{"formula": "Pb2Zn3S3Se2", "sg": "R3m", "xc": "r²SCAN", "volume [Å³ per atom]": 25.9}
{"formula": "BiSb3S6", "sg": "Cm, #8", "case": "at 0.5 GPa", "xc": "PET-OMAD-S+D3(BJ) (machine-learned potential)", "volume [Å³ per atom]": 22.9}
{"formula": "LaZnAl intermetallic", "sg": "Imm2, #44", "case": "(001) biaxial strain, ε = +1%", "xc": "HSE06", "volume [Å³ per atom]": 23.6}
{"formula": "MgTaPd6", "sg": "P4/mmm", "xc": "PET-OMAD-S (machine-learned potential)", "volume [Å³ per atom]": 14.9}
{"formula": "WMoRu3Rh3 intermetallic", "sg": "Amm2, #38", "xc": "PBEsol", "volume [Å³ per atom]": 13.8}
{"formula": "scheelite-type yttrium orthovanadate", "experiment": "YVO4 (I41/amd): volume = 13.28 Å³/atom (diffraction)", "xc": "PBEsol", "volume [Å³ per atom]": 11.6}
{"formula": "Sr4GeSeI2", "sg": "P2/m, #10", "xc": "PBEsol", "volume [Å³ per atom]": 35.0}
{"formula": "Mg2NbPd3 intermetallic", "sg": "P4/mmm, #123", "case": "(100) biaxial strain, ε = +1%", "xc": "MACE-MPA-0 (machine-learned potential)", "volume [Å³ per atom]": 16.3}
{"formula": "barium lutetium oxide (Ba3Lu4O9)", "sg": "R3, #146", "case": "+0.75% uniaxial deformation along [1-100]", "experiment": "unstrained Ba3Lu4O9 (R3): volume = 16.24 Å³/atom (diffraction)", "xc": "r²SCAN", "volume [Å³ per atom]": 16.2}
{"formula": "LaZn2GaAl intermetallic", "sg": "Imm2, #44", "xc": "MACE-MPA-0 (machine-learned potential)", "volume [Å³ per atom]": 20.1}
{"formula": "thallium indium titanium oxide (TlInTi2O7)", "sg": "C2, #5", "xc": "PBEsol", "volume [Å³ per atom]": 14.1}
{"formula": "La2Ti4PdRh3 intermetallic", "sg": "Amm2, #38", "xc": "r²SCAN", "volume [Å³ per atom]": 20.1}
{"formula": "lithium rhodium selenide (LiRhSe2)", "sg": "P-3m1, #164", "xc": "PBEsol", "volume [Å³ per atom]": 17.5}
{"formula": "VCrNi8", "sg": "P4/m", "xc": "mBEEF", "volume [Å³ per atom]": 10.5}
{"formula": "KBO2 (potassium metaborate)", "sg": "I-42d, #122", "experiment": "KBO2 (R-3c): volume = 14.37 Å³/atom (diffraction)", "xc": "SevenNet-0 (machine-learned potential)", "volume [Å³ per atom]": 10.4}
{"formula": "wurtzite beryllium sulfide", "xc": "r²SCAN", "volume [Å³ per atom]": 14.5}
{"formula": "CoNi7 intermetallic", "sg": "Cmmm, #65", "xc": "PBEsol", "remark": "doubtful: it relaxed to a cell whose proportions differ from the given one's by over 8%", "volume [Å³ per atom]": 10.4}
{"formula": "TaRu3Co2", "sg": "P-6m2", "xc": "SevenNet-0 (machine-learned potential)", "volume [Å³ per atom]": 14.0}
{"formula": "Li5H4F", "sg": "R-3m, #166", "xc": "vdW-DF2", "volume [Å³ per atom]": 8.2}
{"formula": "Ti3HfCu2", "sg": "P4/mmm", "xc": "PBEsol", "volume [Å³ per atom]": 15.7}
{"formula": "SrRh2B2N", "sg": "I4/mmm, #139", "case": "at 5 GPa", "xc": "LDA", "volume [Å³ per atom]": 11.8}
{"formula": "Ti3N", "sg": "R-3c", "xc": "PBEsol", "volume [Å³ per atom]": 13.4}
{"formula": "InNbO4 (indium niobate)", "sg": "Cmmm, #65", "experiment": "InNbO4 (P2/c): volume = 11.96 Å³/atom (diffraction)", "xc": "LDA", "volume [Å³ per atom]": 12.1}
{"formula": "Sn3Se4Te2", "sg": "P-3m1, #164", "xc": "rVV10", "volume [Å³ per atom]": 28.7}